C8H20I4N2O2Pb (C2/c): theory against experiment

### Volume
| source | value | notes |
|---|---|---|
| r2SCAN+rVV10 | 12.58 Å³/atom | calculated |
| measured | 12.74 Å³/atom | 100 K, diffraction |